Calculated properties

## Hf2Co (P-3m1)
DFT-HSE06 results
remark: doubtful
mean density of states in a window of roughly ±0.2 eV centred on E_F: 0.474 states/eV per atom

## In2Se5 (I4/m)
DFT-PBEsol results
frequency of the lowest Γ-point optical mode (negative values denote imaginary frequencies): 47.36 cm⁻¹
mean clamped-ion dielectric constant: 11.40
mean linear thermal expansivity at 300 K: 10.12 ppm/°C
linear thermal expansion coefficient perpendicular to the c axis at 300 K: 10.09 ppm/°C
α_c at 300 K: 10.19 ppm/°C
macroscopic Grüneisen parameter at 300 K: 0.455

## NbTaMo4 (P3m1)
PET-MAD-S 1.6 (machine-learned potential) results
bulk elastic modulus: 167 GPa

## Pd4InGa3Sn4 (P-43m)
DFT-r2SCAN results
D_calc: 8.247 g cm⁻³
average nearest-neighbor distance ⟨d_NN⟩: 2.697 Å
lattice constant a: 6.270 Å
average bond length from In to its 4 closest atoms: 2.771 Å
average bond length from Ga to its 4 closest atoms: 2.697 Å

## Ni2AlSi (Fm-3m), cell parameters taken from Ru2AlSi
DFT (LDA) results
mean density of states in a window of roughly ±0.2 eV centred on E_F: 0.356 states/eV per atom
mean magnitude of the group velocity on the Fermi surface: 6.991 10⁵ m/s
largest local spin magnetic moment μ_spin: 0.000 Bohr magnetons

## α-Ti
vdW-DF3-opt2 results
mean density of states in a window of roughly ±0.2 eV centred on E_F: 1.141 states/eV per atom
mean magnitude of the group velocity on the Fermi surface: 2.677 10⁵ m/s

## YCuOSe (P4/nmm), under an applied pressure of 5 GPa
DFT (LDA) results
calculated direct gap E_g,dir: 1.369 eV
observed: YCuOSe (tetragonal, P4/nmm) at ambient pressure: optical gap 2.58 eV (powder, direct, diffuse reflection)

## MgO (Fm-3m), -1% uniaxial strain along [001]
DFT (LDA) results
V/N: 9.0 A^3/atom
observed: unstrained MgO (Fm-3m): volume 9.33 Å³/atom (diffraction)

## c-BP, -3.6% uniaxial deformation along [001], cell otherwise fixed
DFT-PBEsol results
calculated direct gap E_g,dir: 3.064 eV
observed: BP (F-43m): smallest direct gap 4.25 eV (film, photo- and electroreflectance)

## NbW2Ir3 (P4/mmm)
PBEsol+DMFT results
largest screened d-shell local moment in the paramagnetic phase: 0.094 Bohr magnetons
largest unscreened (instantaneous) d-shell local moment: 1.712 Bohr magnetons
quasiparticle mass enhancement 1/Z: 1.024

## SrNiAuGa (R3m)
MACE-MPA-0 (machine-learned potential) results
V/N: 22.4 A^3/atom

## La3Y3Zn3Al2Ga (Imm2)
AM05 results
remark: doubtful: it includes the strain energy of another functional's geometry
mixing energy relative to LaYZnAl and LaYZnGa in the F-43m structure: -0.220 meV atom⁻¹